First-principles data

crystal	symmetry	method	remark	atomic volume [Å³ per atom]	experimental value
monoclinic Fe1 Ru1 Ta6	C2/m	r²SCAN	-	16.4	-
Ti12Zn2AlGa	Fm-3	r²SCAN	-	16.2	-
rhombohedral As1 Mg1 Se3	R-3	rev-vdW-DF2	-	24.8	-
monoclinic Cd4 S1 Se1 Te2	Pm	r²SCAN	-	31.1	-
tetragonal Mn1 Pd4	I4/m	r²SCAN	not the ground state	15.0	-
orthorhombic Ge3 O4	Pbam	HSE06	-	13.0	-
monoclinic Mg1 Si2 Sr1 Zn2	C2/m	PET-OMat-S (machine-learned potential)	-	20.4	-
Y3ScSb3Te	Amm2	PET-OMat-S (machine-learned potential)	-	28.8	-
monoclinic Ag1 Si2 Sn1 Te4	P2/m	PBEsol	-	25.1	-
monoclinic Al2 Ga1 N3 Zr6	C2/m	r²SCAN	-	16.3	-
trigonal potassium chromium disulfide	P-3m1	r²SCAN	-	20.6	KCrS2 (R-3m): volume 19.99 Å³/atom (diffraction)
trigonal Ca6 Cl6 O2 S1	P-31m	rVV10	-	22.7	-